{"formula": "orthorhombic strontium tin selenide SrSn2Se4", "sg": "Ama2", "measured": "SrSn2Se4 (Fdd2): volume 28.99 Å³/atom (293 K, diffraction)", "xc": "r2SCAN meta-GGA", "cell volume per atom [Å³/atom]": 31}
{"formula": "tetragonal InKSiTe4", "sg": "I-4", "xc": "at 0 K, r²SCAN", "max. clamped EO coefficient r_ij [pm/V]": 5.24, "highest clamped EO figure of merit n³r [pm/V]": 86.0, "max. n³r^S/ε (ε parallel to the field) [pm/V]": 9.21}
{"formula": "rhombohedral lutetium indium fluoride LuInF6", "sg": "R-3", "xc": "r2SCAN meta-GGA", "crystal density [g/cm³]": 4.74, "ΔE vs. competing phases [meV per atom]": 44, "E_coh per atom [eV/atom]": 5.02}
{"formula": "tetragonal lithium hydride LiH", "sg": "P42/mnm", "xc": "r2SCAN meta-GGA", "calculated E_g [eV]": 3.5}
{"formula": "rhombohedral intermetallic PrMgPdZn3", "sg": "R3m", "xc": "r2SCAN meta-GGA", "formation enthalpy [eV/atom]": -0.5}
{"formula": "tetragonal nickel beryllium germanide Ni4Be3Ge", "sg": "P4/mmm", "xc": "DFT (PBEsol)", "crystal density [g/cm³]": 7.26, "DOS at the Fermi level [per eV per atom]": 0.55}
{"formula": "Tl3IF2", "sg": "P-3m1", "xc": "r2SCAN meta-GGA", "net magnetization [μ_B/atom]": 0.0}
{"formula": "La2Pt", "sg": "Pnma", "xc": "r2SCAN meta-GGA", "crystal density [g/cm³]": 9.04, "ΔE vs. competing phases [meV per atom]": 16, "E_coh per atom [eV/atom]": 5.41, "DOS at the Fermi level [per eV per atom]": 1.01}